Simulation summary

BaHgO2 (barium mercury oxide) [R-3m, #166]; DFT (PBE); mean atomic volume 25.0 Å³/atom; vs expt.: BaHgO2 (P6322): volume = 20.59 Å³/atom (diffraction)
ordered Ta0.2Nb0.8P [Amm2, #38]; DFT (PBEsol); electronic DOS in a window of about ±0.2 eV centered on the Fermi energy 0.227 states/eV per atom